Simulation summary

crystal  space group  system  theory  remark  result  measured
tetragonal Ba$_2$PtHgN  P4/mmm, #123  -  MACE-MPA-0 (machine-learned potential)  -  volume 27.6 A^3/atom  -
GaB3N4  Imm2  at 8 GPa  r²SCAN+D4  -  electron band mass 0.40 m0  -
Sr3As2  Fdd2  -  DFT (r2SCAN)  -  electron band mass 0.23 m0  -
monoclinic ordered W$_{0.5}$Mo$_{0.5}$S$_2$  Cm, #8  -  HSEsol  -  calculated bandgap energy 1.41 eV  W0.5Mo0.5S2 (alloy, P63/mmc): band gap = 1.4 eV (photoluminescence at ambient conditions)
Ag15P4S16Cl3  I-43d  +3% biaxial strain in the (110) plane  vdW-DF2  -  calculated bandgap energy 1.38 eV  -
low-temperature monoclinic BaBiO$_3$  P2$_1$/c, #14  -  PET-OMAD-S (machine-learned potential)  -  volume 16.4 A^3/atom  volume = 16.36 Å³/atom (diffraction)
orthorhombic Sc$_5$Sb$_4$S  Immm, #71  uniaxial [010] strain of -2.4%  DFT-PBEsol  -  volume 22.6 A^3/atom  -
rhombohedral CsFeF$_6$  R$\bar{3}$, #148  -  DFT-PBEsol  without LO-TO splitting  ω$_{max}$(Γ) 670 cm^-1  -